compound  space group  system  functional  remark  result  observed
In3AgNi  P3m1, #156  (11-20) surface, 4.6 Å film  PBEsol  -  E_vac − EF 4.21 eV  -
Sn2Cu2La  P4/nmm, #129  (100) surface, 4.5 Å film  r2SCAN  -  E_vac − EF 4.12 eV  -
ordered In0.5Al0.5Te  P-6m2, #187  -  PBE+D3(BJ)  -  density 5.049 g/cc; mean NN distance 2.717 Å; unit cell dimension a 4.186 Å; unit cell dimension c 17.21 Å; mean separation ⟨d⟩ between aluminum and its 4 closest neighbors 2.669 Å  -
AlPd  -  film, in (110) orientation,, about 9 Å thick, with Ca for the outermost Al  PBEsol  -  near-Fermi-level density of states (DOS, window half-width ≈ 0.2 eV) 0.449 states/eV per atom  -
InIrLi2  F-43m, #216  neutral Ir vacancy (V_Ir), 32-atom cell, from the pure elements  LAK  doubtful: it includes the strain energy of another functional's geometry  defect formation enthalpy ΔHf 0.51 eV  -
SnPb4Te5  R-3m, #166  (11-20) surface, 4.5 Å film  HSE06  -  calculated band gap 1.55 eV  Pb0.8Sn0.2Te (alloy, Fm-3m): band gap 0.21 eV (300 K, p-type, near-surface region, from extrapolation of capacitance curve, electrolyte capacitance-voltage)
BCT-zinc oxide  -  -  PBEsol  -  ΔHf -1.46 eV/atom  ZnO (P63mc): formation enthalpy -83.17 kcal/mol (powder, 298 K, inactive, BET 0.5 m2/g)
B2NAs  C2/m  (010) surface, 5.3 Å film  r2SCAN  doubtful: it includes the strain energy of another functional's geometry  γ_surf 0.71 J/m^2  -
double perovskite barium iron molybdate  -  -  PBE  -  near-Fermi-level density of states (DOS, window half-width ≈ 0.4 eV) 0.215 states/eV per atom; spin polarisation of the electronic states near the Fermi level -96.62 %; largest local spin magnetic moment μ_spin 3.579 μ_B  ordered moment 4.1 μB (for Fe, 10 K, neutron powder diffraction)
SnCdCl6  -  neutral Cl antisite on the Sn site (Cl_Sn) in a sheet, 32-atom cell  HSE06  -  electron affinity χ 7.39 eV  -
α-silicon nitride  -  C dopant on a N site (C_N) (site 3 of 4), 1 in 16  LDA  doubtful: it includes the strain energy of another functional's geometry  substitutional energy 4.87 eV  -
rock salt zirconium nitride  Fm-3m, #225  F dopant on a N site (F_N), 1 in 16  RPBE  -  near-Fermi-level density of states (DOS, window half-width ≈ 0.4 eV) 0.326 states/eV per atom  -